{"formula": "wurtzite InSb", "sg": "P63mc", "xc": "AM05", "lowest zone-center optical phonon frequency (negative if imaginary) [1/cm]": 31.43}
{"formula": "Cs4NbPtF12", "sg": "P-3m1", "xc": "SevenNet-l3i5 (machine-learned potential)", "lowest zone-center optical phonon frequency (negative if imaginary) [1/cm]": 22.95}
{"formula": "Si2CGe", "sg": "I-42d", "case": "-1% biaxial strain in the (001) plane", "xc": "DFT (r2SCAN)", "lowest zone-center optical phonon frequency (negative if imaginary) [1/cm]": 162.7}
{"formula": "vacancy-ordered double perovskite Cl6Cs2Pt", "case": "+0.75% biaxial strain in the (001) plane", "experiment": "Cl6Cs2Pt (Fm-3m): refractive index 1.757 (on a powder)", "xc": "DFT (PBEsol)", "lowest zone-center optical phonon frequency (negative if imaginary) [1/cm]": 47.55, "mean high-frequency relative permittivity": 3.217, "n_avg (long-wavelength limit, mean over directions)": 1.794}
{"formula": "MgCd2SSe2", "sg": "P-3m1", "xc": "DFT (r2SCAN)", "lowest zone-center optical phonon frequency (negative if imaginary) [1/cm]": 66.33}
{"formula": "tetragonal O5SbTa", "sg": "I4mm", "xc": "SevenNet-0 (machine-learned potential)", "lowest zone-center optical phonon frequency (negative if imaginary) [1/cm]": -127.3}
{"formula": "hexagonal AsPRu2Zr2", "sg": "P-6", "xc": "MACE-MPA-0 (machine-learned potential)", "lowest zone-center optical phonon frequency (negative if imaginary) [1/cm]": 77.64}
{"formula": "trigonal K-Na-Hg compound K3NaHg8", "sg": "P3m1", "xc": "PET-OMat-S (machine-learned potential)", "lowest zone-center optical phonon frequency (negative if imaginary) [1/cm]": 18.12}
{"formula": "trigonal PbSSe2Sn2", "sg": "P-3m1", "case": "-3.6% biaxial strain in the (11-20) plane, other dimensions held", "xc": "PET-OMat-S (machine-learned potential)", "lowest zone-center optical phonon frequency (negative if imaginary) [1/cm]": 50.02}
{"formula": "NaLi2Bi3S6", "sg": "C2/m", "case": "+3% biaxial strain in the (010) plane", "xc": "DFT (PBE)", "lowest zone-center optical phonon frequency (negative if imaginary) [1/cm]": -103.3, "mean high-frequency relative permittivity": 8.827, "n_avg (long-wavelength limit, mean over directions)": 2.971}
{"formula": "monoclinic Ge3O7Zn", "sg": "C2", "xc": "rigid-ion Morse (force field)", "lowest zone-center optical phonon frequency (negative if imaginary) [1/cm]": 26.66}
{"formula": "Al2PAs", "sg": "P3m1", "xc": "DFT (LDA)", "lowest zone-center optical phonon frequency (negative if imaginary) [1/cm]": 50.55, "mean high-frequency relative permittivity": 8.864}
{"formula": "tetragonal Th-Cu compound Th2Cu", "sg": "I4/mcm", "xc": "DFT (PBEsol)", "lowest zone-center optical phonon frequency (negative if imaginary) [1/cm]": 35.65}
{"formula": "half-Heusler NbRuSb", "sg": "F-43m", "xc": "MACE-MPA-0 (machine-learned potential)", "lowest zone-center optical phonon frequency (negative if imaginary) [1/cm]": 186.4}
{"formula": "hexagonal tantalum nitride TaN", "sg": "P63/mmc", "xc": "PET-OMat-S (machine-learned potential)", "lowest zone-center optical phonon frequency (negative if imaginary) [1/cm]": 130.9}
{"formula": "rhombohedral lead cadmium telluride PbCdTe2", "sg": "R-3m", "xc": "DFT (PBEsol)", "lowest zone-center optical phonon frequency (negative if imaginary) [1/cm]": 56.58}
{"formula": "tetragonal Nb-Ni-Al compound NbNiAl2", "sg": "I4/mmm", "xc": "MACE-MPA-0 (machine-learned potential)", "remark": "doubtful: it relaxed to a cell whose proportions differ from the given one's by over 8%", "lowest zone-center optical phonon frequency (negative if imaginary) [1/cm]": 122.2}
{"formula": "rhombohedral Al4As4GaP", "sg": "R3m", "case": "-2% biaxial strain in the (0001) plane", "xc": "DFT (PBE)", "lowest zone-center optical phonon frequency (negative if imaginary) [1/cm]": 48.66, "mean high-frequency relative permittivity": 9.717, "n_avg (long-wavelength limit, mean over directions)": 3.117}
{"formula": "BSb", "case": "two-dimensional (2D) nanosheet", "xc": "RPBE", "lowest zone-center optical phonon frequency (negative if imaginary) [1/cm]": 19.49}
{"formula": "3C-CSi", "sg": "F-43m", "case": "-0.5% uniaxial strain along [001]", "xc": "PET-OMAD-S (machine-learned potential)", "lowest zone-center optical phonon frequency (negative if imaginary) [1/cm]": 782.6}
{"formula": "Zr3HfO8", "sg": "P-4m2", "case": "+2.25% biaxial strain in the (001) plane", "xc": "MACE-MPA-0 (machine-learned potential)", "lowest zone-center optical phonon frequency (negative if imaginary) [1/cm]": -76.22}
{"formula": "Sb2SeTe2", "case": "two-dimensional (2D) nanosheet, +1% biaxial strain in its plane", "xc": "DFT (PBE)", "lowest zone-center optical phonon frequency (negative if imaginary) [1/cm]": 45.08}
{"formula": "trigonal AlCGaO", "sg": "P3m1", "case": "+3.6% uniaxial strain along [0001], other dimensions held", "xc": "MACE-MPA-0 (machine-learned potential)", "remark": "doubtful: it relaxed to a cell whose proportions differ from the given one's by over 8%", "lowest zone-center optical phonon frequency (negative if imaginary) [1/cm]": 122.8}
{"formula": "tetragonal tin silicide SnSi3", "sg": "P-4m2", "case": "+2% biaxial strain in the (110) plane", "xc": "GFN1-xTB (tight binding)", "lowest zone-center optical phonon frequency (negative if imaginary) [1/cm]": 79.88}